antifluorite Na<sub>2</sub>Te by PET-OMat-S (machine-learned potential) => volume 32.9 A^3/atom; vs measured: volume = 32.60 Å³/atom (diffraction)
NbP<sub>2</sub> (space group C2/m) by PET-OMat-S (machine-learned potential) (remark: without LO-TO splitting) => highest-frequency Γ mode without LO–TO splitting 393 cm^-1
TlAt (space group Fm-3m) by DFT (PBEsol) => static relative permittivity 19.8
In<sub>2</sub>AuBi<sub>3</sub> (space group Cm) by DFT (PBEsol) => density 10.57 g/cm3, mean nearest-neighbour (NN) spacing 2.917 Å, lattice parameter a 6.170 Å, unit-cell parameter b 5.979 Å, unit-cell parameter c 9.292 Å, lattice angle β of the conventional cell 105.1 deg
Al<sub>3</sub>InS<sub>6</sub> (space group Cm), +3% biaxial strain in the (001) plane by r2SCAN meta-GGA => energy difference ΔE with respect to the unstrained lattice 10.72 meV per atom, mean in-plane stress (negative in compression) 2.138 GPa
MgZrCo4 (space group F-43m) by r2SCAN meta-GGA => formation energy from the elements -0.17 eV per atom
InAl<sub>2</sub>NAs<sub>2</sub> (space group Cm), at 12 GPa by r2SCAN meta-GGA (remark: without LO-TO splitting) => highest-frequency Γ mode without LO–TO splitting 713 cm^-1
Ga2O (space group P63mc) by r2SCAN meta-GGA (remark: without LO-TO splitting) => highest-frequency Γ mode without LO–TO splitting 490 cm^-1
CsSrBiBr<sub>6</sub> (space group P312), +1.6% biaxial strain in the (11-20) plane, other dimensions held by r2SCAN meta-GGA => mean nearest-neighbour (NN) spacing 2.997 Å, shortest bond length from Sr to its first coordination sphere 3.065 Å, maximum distance from Sr to its first-shell neighbors 3.068 Å
ScO<sub>2</sub> (space group P-1) by PET-MAD-S 1.6 (machine-learned potential) (remark: without LO-TO splitting) => highest-frequency Γ mode without LO–TO splitting 1033 cm^-1
Cd<sub>5</sub>SeTe<sub>4</sub> (space group R-3m) by DFT (PBEsol) => incompressibility 59 GPa
NaSr2RbCl6 (space group R3) by DFT (PBEsol) => lowest zone-center optical phonon frequency (negative if imaginary) 54.02 cm^-1, orientationally averaged electronic relative permittivity ε<sub>r</sub>,∞ 2.561, direction-averaged n(0) 1.600, birefringence (n<sub>e</sub> − n<sub>o</sub>) -0.005
PbZnSeTe (space group Cc) by HSE06 hybrid DFT (remark: doubtful: this method may have relaxed the cell to another structure than the given one) => calculated minimum vertical band gap 1.933 eV, hole eff. mass (directional harmonic avg.) 0.489 m_0
Ba<sub>2</sub>TlSbO<sub>6</sub> (space group I4/m), at 12 GPa by HSE12s+SOC => lowest zone-center optical phonon frequency (negative if imaginary) 57.00 cm^-1
Ta<sub>3</sub>Mo<sub>5</sub> (space group Im-3m) by PET-OMat-S (machine-learned potential) => volume 16.6 A^3/atom
Hg<sub>4</sub>Sn<sub>3</sub>PbS<sub>4</sub> (space group P3m1) by rev-vdW-DF2 => formation energy from the elements -0.31 eV per atom
H<sub>5</sub>NBr<sub>2</sub> (space group Imm2) by HSE06+BSE => binding energy of the lowest Q = 0 exciton 0.951 eV, E<sub>X</sub> (lowest bright state) 4.789 eV, refractive index at λ = 589 nm from the Bethe–Salpeter equation 1.827
KTlH<sub>2</sub>F<sub>4</sub> (space group I422) by r2SCAN meta-GGA (remark: without LO-TO splitting) => highest-frequency Γ mode without LO–TO splitting 1323 cm^-1
Ti<sub>2</sub>Pt<sub>2</sub>NiCuAl<sub>2</sub> (space group P-4m2), at 10 GPa by r2SCAN meta-GGA => lowest zone-center optical phonon frequency (negative if imaginary) 43.31 cm^-1
Li<sub>2</sub>HgGeS<sub>2</sub>Se<sub>2</sub> (space group C2) by optB88-vdW => calculated band-gap energy 1.14 eV
AlPO<sub>2</sub>S<sub>2</sub> (space group P1) by MS2 => electron effective mass m* 0.83 m_0
Sc<sub>4</sub>Ir<sub>3</sub> (space group R-3m) by HSE06 hybrid DFT => calculated band-gap energy 0.00 eV
InGaAlAs<sub>3</sub> (space group P3m1), +3% uniaxial strain along [0001] by r2SCAN meta-GGA => avg. transverse strain ε<sub>T</sub> -0.571 %
K<sub>2</sub>Ag<sub>2</sub>TiS<sub>4</sub> (space group C222) by DFT (PBEsol) => static relative permittivity 11.8